First-principles data

crystal, symmetry, observed, method, volume [Å³/atom]
Sr2OTe, P4/nmm, -, r2SCAN, 27.2
Bi₂Ge₃Se₆, R3m, -, rev-vdW-DF2, 25.8
Ca₅V₃O₁₂, Pnma, -, r2SCAN+U, 14.1
ZnRu2O6, P321, -, r2SCAN, 10.2
τ-Ni₂₃B₆, -, volume = 10.74 Å³/atom (diffraction), r2SCAN, 9.5
Ti2Mn3Ge, P63/mmc, -, r2SCAN, 14.2
Na₂BaCuV₂O₈, C2/c, volume = 13.44 Å³/atom (diffraction), r2SCAN, 13.3
infinite-layer SrCuO₂, -, -, r2SCAN, 13.2